Ru3Co2NiAl6 intermetallic (space group P-3m1), (10-10)-oriented surface, slab thickness = 10.7 Å / DFT (PBEsol) / surface energy 2.9 J/m²
InAl5N6 (space group R3), neutral Al vacancy (site 1 of 3), 24-atom cell / DFT (r2SCAN) / mean outward shift of the defect site's first shell of neighbours 0.291 Å / largest shift of a host atom 0.365 Å
LuAP (space group R32) / DFT (LDA) / electron effective mass 0.43 electron masses
TaWS2Te2 (space group Cm), sheet, 1 layer / PET-OMAD-S (machine-learned potential) (remark: doubtful: it includes the strain energy of another functional's geometry) / formation energy -0.6 eV per atom
ScAl3N4 (scandium aluminum nitride) (space group Cm), (010)-oriented surface, slab thickness = 4.8 Å / PET-OMat-S (machine-learned potential) / surface energy 1.8 J/m²
B2 ruthenium monosilicide, (110)-oriented surface, slab thickness = 12.4 Å / DFT (LDA) / calculated band gap 0.0 eV; vs measured: bulk RuSi (P213): band gap = 0.31 eV (activated resistivity)
PdNiZn2 intermetallic (space group Pmmm), Au incorporated on the Pd sublattice (Au_Pd), 1 of 8 replaced / DFT (r2SCAN) / density of states within about 0.4 eV of the Fermi level 0.307 states/eV per atom
Ga3P2As (space group Cm), neutral missing Ga atom (v_Ga) (site 4 of 6), relative to the pure elements, supercell of 36 atoms / DFT (LDA) (remark: doubtful: it includes the strain energy of another functional's geometry) / formation energy 3.7 eV
HfZr2N3 (space group P-3m1), (10-10) surface, 11.0 Å film / DFT (LDA) / mean distance to the nearest neighbour 2.153 Å / distance between the film's outermost nuclei 9.764 Å / shortest distance between two atoms 2.007 Å
CoAl6 (space group C2/m) / MACE-MPA-0 (machine-learned potential) / volume 15 Å³ per atom
CoCu intermetallic (space group P-6m2) / DFT (LDA) / lattice constant a 2.429 Å / lattice constant c 4.113 Å / density 9.675 g/cm³ / mean distance to the nearest neighbour 2.429 Å / mean distance from Cu to its 12 nearest neighbours 2.459 Å
LaSb2As3 (space group Amm2), Sn incorporated on the As sublattice (Sn_As) (next to 6 Sb), +1.5% biaxial strain in the (10-10) plane (indexed on the ordered cell), 8.33% Sn doping / DFT (PBE) / density of states within about 0.4 eV of the Fermi level 0.426 states/eV per atom
Hf2TiN3 (hafnium titanium nitride) (space group I4/mmm), Zr incorporated on the Hf sublattice (Zr_Hf), 1 of 10 replaced / DFT (PBEsol) / density of states within about 0.4 eV of the Fermi level 0.355 states/eV per atom
AlB2N3 (space group Cm) / rev-vdW-DF2 / lattice constant a 4.639 Å / lattice constant b 7.941 Å / lattice constant c 3.192 Å
TiTaSi4 (titanium tantalum silicide) (space group F222), (110)-oriented surface, slab thickness = 8.3 Å / DFT (PBE) / mean distance to the nearest neighbour 2.526 Å / distance between the film's outermost nuclei 7.312 Å / shortest distance between two atoms 2.488 Å
Ta2WS6 (tantalum tungsten sulfide) (space group Cm), 2D sheet, thickness of 2 layers / PBE+D3(BJ) / work function 5.9 eV
Mn2SeTe (space group P4mm) / rev-vdW-DF2 / formation energy -0.2 eV per atom
Bi4S3Te3 (space group Cm), (010)-oriented surface, slab thickness = 4.2 Å / DFT (r2SCAN) / electron affinity 3.4 eV
trisodium vanadate (space group I-42m), neutral missing O atom (Va_O), 32-atom supercell at +2.4% equibiaxial strain parallel to (001), pure elements as reservoirs / DFT (PBEsol) / formation energy 5.0 eV
alpha-gallium germanium telluride, 2D sheet, thickness of 2 layers / DFT (LDA) / calculated smallest direct gap 0.623 eV
MoReS2Se2 (space group Cm), sheet, 2 layers / rev-vdW-DF2 / density of states within about 0.2 eV of the Fermi level 0.465 states/eV per atom
Al2PAs (space group R3m), (11-20)-oriented surface, slab thickness = 7.9 Å / PBE0@PBE / electron affinity 3.8 eV
Nb2AlN3 (niobium aluminum nitride) (space group C2/m), S incorporated on the N sublattice (S_N) (next to 3 Al and 3 Nb), 1 of 18 replaced / MACE-MPA-0 (machine-learned potential) / substitution energy 1.8 eV
Si4C3Ge (space group Pmm2), Ga incorporated on the Si sublattice (Ga_Si) (next to 2 C), 1 of 16 replaced / rev-vdW-DF2 (remark: doubtful: it includes the strain energy of another functional's geometry) / substitution energy -0.6 eV
AgCd intermetallic (space group P-6m2), (11-20)-oriented surface, slab thickness = 9.0 Å / DFT (PBE) (remark: doubtful: it includes the strain energy of another functional's geometry) / surface energy 0.7 J/m²
C15 SrPd2 / PET-OMat-S (machine-learned potential) / formation energy -0.6 eV per atom
CdAs2 (space group I4122), Se substituting for As, 1 in 16 / DFT (PBE) / calculated gap between filled and empty levels 0.000 eV
wurtzite magnesium telluride, neutral missing Mg atom (v_Mg), supercell size: 36 atoms / DFT (r2SCAN) / mean outward shift of the defect site's first shell of neighbours -0.050 Å / largest shift of a host atom 0.147 Å
GaIn2NAs2 (space group I-4m2), (100)-oriented surface, slab thickness = 4.0 Å / DFT (PBE) / ionization energy 4.6 eV
TiMoS2Te2 (space group P-6m2), P substituting for S, 1 in 8 / SevenNet-0 (machine-learned potential) (remark: doubtful: it includes the strain energy of another functional's geometry) / substitution energy 0.8 eV
CrTaO4 (space group I41md), (110) surface, 7.0 Å film / r2SCAN+rVV10 / largest spin moment on one atom 2.395 μB
MnIrB4 (manganese iridium boride) (space group Pmm2), (110)-oriented surface, slab thickness = 7.3 Å / DFT (PBE) (remark: doubtful) / density of states within about 0.2 eV of the Fermi level 0.440 states/eV per atom